{"formula": "MnNi4Pt2Ru", "sg": "Pmm2", "xc": "DFT (PBE)", "atomic volume [Å3/atom]": 12.9}
{"formula": "ordered InTe0.5S0.5", "sg": "Fmmm", "case": "biaxial ε∥ = +1%, (100) plane", "xc": "PET-MAD-S 1.6 (machine-learned potential)", "atomic volume [Å3/atom]": 30.5}
{"formula": "AsFRe", "sg": "P-6m2", "case": "pressure: 0.5 GPa", "xc": "rev-vdW-DF2", "atomic volume [Å3/atom]": 14.8}
{"formula": "alpha-vanadia", "sg": "Pmmn", "case": "biaxial ε∥ = -2.4%, (001) plane", "xc": "MACE-MPA-0+D3(BJ) (machine-learned potential)", "atomic volume [Å3/atom]": 13.0, "observed": "unstrained V2O5 (Pmmn): volume = 12.91 Å³/atom (diffraction)"}
{"formula": "cubic barium difluoride", "xc": "PBE+D3", "atomic volume [Å3/atom]": 20.2, "observed": "volume = 19.86 Å³/atom (diffraction)"}
{"formula": "β-O8P2Pb3", "xc": "DFT (PBEsol)", "atomic volume [Å3/atom]": 13.3, "observed": "O8P2Pb3 (C2/c): volume = 13.90 Å³/atom (298 K, diffraction)"}
{"formula": "SnCdS2", "sg": "P4/mmm", "case": "+2% uniaxial strain along [100]", "xc": "PET-OMAD-S (machine-learned potential)", "atomic volume [Å3/atom]": 21.6}
{"formula": "HfZrCl8", "sg": "P2", "xc": "r2SCAN+D3(BJ)", "atomic volume [Å3/atom]": 27.1}
{"formula": "ordered Sn0.5Si0.5O2", "sg": "I4_1md", "case": "-0.5% uniaxial deformation along [001]", "xc": "DFT (PBE)", "atomic volume [Å3/atom]": 10.3}
{"formula": "MgS6Zn5", "sg": "P3m1", "xc": "MACE-MPA-0+D3(BJ) (machine-learned potential)", "atomic volume [Å3/atom]": 20.0}
{"formula": "AlIrPt", "sg": "P3m1", "xc": "PET-OMat-S (machine-learned potential)", "atomic volume [Å3/atom]": 14.7}
{"formula": "α-quartz silicon(IV) oxide", "case": "+1% uniaxial deformation along [11-20]", "xc": "DFT (PBEsol)", "atomic volume [Å3/atom]": 13.0, "observed": "unstrained SiO2 (P3221): volume = 12.54 Å³/atom (diffraction)"}
{"formula": "CoO2Zn", "sg": "Cm", "xc": "rigid-ion Morse (force field)", "atomic volume [Å3/atom]": 11.8}
{"formula": "AsH3Mg3", "sg": "Pm-3m", "xc": "DFT (PBE)", "atomic volume [Å3/atom]": 17.2}
{"formula": "CoFe2Mn", "sg": "P2/m", "xc": "MEAM (force field)", "atomic volume [Å3/atom]": 11.6}
{"formula": "GaInPSb", "sg": "Pmm2", "case": "biaxial ε∥ = -0.8%, (001) plane", "xc": "DFT (PBE)", "atomic volume [Å3/atom]": 27.9}